Computed values

Crystal	Symmetry	System	Method	Remark	Result	expt.
UNi2P2	I4/mmm	Cu substituting for Ni, 1 in 10	HSE06 hybrid DFT	-	density of states within about 0.4 eV of the Fermi level 0.378 states/eV per atom; spin polarisation near the Fermi level 10.24 %; net spin moment of the cell 12.95 μB; largest spin moment on one atom 2.028 μB	-
Ta₄Rh₅	-	slab model of the (100) surface, ~8 Å slab cut parallel to {110} of the cubic parent structure, with Ru occupying the outermost Rh sites	r2SCAN meta-GGA	-	work function 3.84 eV	-
Tl₂Cu₂GeTe₄(110) surface	No. 42	film 8.3 angstroms in thickness	HSE06 hybrid DFT	-	computed band gap 1.49 eV	-
MnZn3Te4	P-42m	-	mBEEF	-	largest spin moment on one atom 4.344 μB	-
Mg₃VO₄	No. 13	neutral Li interstitial (Liᵢ), 32-atom supercell	rSCAN	doubtful	net spin moment of the cell 0.108 μB; largest spin moment on one atom 2.692 μB	-
NaPt₃O₄	No. 223	Pd-for-Pt substitution (Pd(Pt)), site fraction 1/12	BEEF-vdW	-	density of states within about 0.4 eV of the Fermi level 0.339 states/eV per atom	-
Ti2C	Fd-3m	-	rSCAN	-	density of states within about 0.4 eV of the Fermi level 0.492 states/eV per atom	-
Ca₂Pd₆Ge₃(101̄0) surface	No. 189	film 6.3 angstroms in thickness	HSE06 hybrid DFT	doubtful: it includes the strain energy of another functional's geometry	surface energy 1.00 J/m2	-
MoRhPt(110) surface	No. 107	film 7.7 angstroms in thickness	DFT (PBEsol)	-	density of states within about 0.2 eV of the Fermi level 1.126 states/eV per atom	-
ordered Cd₀.₅Zn₀.₅S₀.₅Se₀.₅	No. 31	Cl-for-Se substitution (Cl(Se)), site fraction 1/8	DFT (PBEsol)	-	computed widest gap near the Fermi level 1.109 eV; computed gap between filled and empty levels 0.000 eV	Cd0.5Zn0.5S0.5Se0.5 (wurtzite, P63mc): band gap 2.45 eV (film, 300 K, optical transmission)
SrLaZn2Si2	P-3m1	-	DFT (PBEsol)	-	elastic constant C33 93.31 GPa; elastic constant C44 43.57 GPa; Poisson's ratio (Hill average) 0.207; longitudinal speed of sound in a polycrystal 5.084 km/s; transverse speed of sound in a polycrystal 3.090 km/s; elastic Debye temperature 360.5 K	-
TiNb₂Ru₃(112̄0) surface	No. 164	film 8.8 angstroms in thickness	HSE06 hybrid DFT	doubtful: it includes the strain energy of another functional's geometry	surface energy 2.12 J/m2	-
Sr₃NbAl₂O₉	No. 164	neutral Sr vacancy (V(Sr)) (site 2 of 2), 45-site supercell, all Δμ = 0 relative to the elemental phases	DFT (PBEsol)	-	formation energy 8.87 eV	-
BaCoTaO₅(110) surface	No. 15	film 10.6 angstroms in thickness	HSE06 hybrid DFT	-	largest spin moment on one atom 2.956 μB	-
V₂MoFe(110) surface	No. 225	film 6.2 angstroms in thickness	HSE06 hybrid DFT	-	computed band gap 0.00 eV	-
CrFe₂Al	No. 123	-	DFT (PBEsol)	-	density of states within about 0.2 eV of the Fermi level 1.157 states/eV per atom; mean Fermi velocity 1.923 10⁵ m/s; largest spin moment on one atom 0.000 μB	-
AgAs₂(110) surface	No. 14	film 11.9 angstroms in thickness	DFT-LDA	-	work function 5.11 eV	-
ordered GaAs₀.₁₂₅Sb₀.₈₇₅	No. 3	-	HSE06 hybrid DFT	-	computed widest gap near the Fermi level 0.729 eV; computed gap between filled and empty levels 0.729 eV	-
wurtzite BP(101̄0) surface	-	film 11.0 angstroms in thickness	r2SCAN+D4	-	electron affinity 4.42 eV	-
HgZn5Se3Te3	Cm	neutral Se vacancy (next to 2 Hg and 2 Zn), 36-atom cell	DD-RSH-CAM	-	computed widest gap near the Fermi level 1.992 eV; computed gap between filled and empty levels 1.992 eV	-
Al₃P₂As	No. 115	neutral Al vacancy (V(Al)) (site 1 of 4), 48-site supercell, all Δμ = 0 relative to the elemental phases	r2SCAN meta-GGA	-	formation energy 5.44 eV	-
rock-salt CrN	No. 225	Ge-for-Cr substitution (Ge(Cr)), site fraction 1/16	HSE03	not the ground state	density of states within about 0.4 eV of the Fermi level 0.078 states/eV per atom; spin polarisation near the Fermi level -18.71 %; net spin moment of the cell 44.42 μB; largest spin moment on one atom 2.673 μB	-
Ti2WAl	P4/mmm	(110) surface, 9.1 Å film	HSE06 hybrid DFT	doubtful: it includes the strain energy of another functional's geometry	surface energy 2.54 J/m2	-
Zr₄NiCu(100) surface	No. 97	film 13.1 angstroms in thickness	DFT-LDA	-	computed band gap 0.00 eV	-
Mg₂Sc₃Pd₃	No. 193	-	HISS	-	density of states within about 0.4 eV of the Fermi level 0.590 states/eV per atom	-
Mg2RhAl3	P63/mmc	(10-10) surface, 9.1 Å film	r2SCAN meta-GGA	-	work function 3.91 eV	-
MgIrCuAl	No. 216	Ni-for-Ir substitution (Ni(Ir)), site fraction 1/8	HSE06 hybrid DFT	doubtful: it includes the strain energy of another functional's geometry	substitution energy 0.88 eV	-
Ti₃CrAl₂C₂	No. 156	neutral Al vacancy (V(Al)) (next to 6 Al, 3 Cr and 3 Ti), 32-site supercell, all Δμ = 0 relative to the elemental phases	mBEEF	doubtful: it includes the strain energy of another functional's geometry	formation energy 2.17 eV	-
V₂Ru	No. 139	neutral B interstitial (Bᵢ), 27-atom supercell	HSE06 hybrid DFT	-	density of states within about 0.4 eV of the Fermi level 0.594 states/eV per atom	-
YRhCd₄	No. 216	-	SOGGA	-	bulk modulus 102 GPa	-
La3InO	R-3m	Tl substituting for In, 1 in 7	r2SCAN meta-GGA	-	substitution energy 0.29 eV	-
CsFeMo₂O₈	No. 147	-	DFT (PBEsol)	not the ground state	largest spin moment on one atom 3.885 μB	-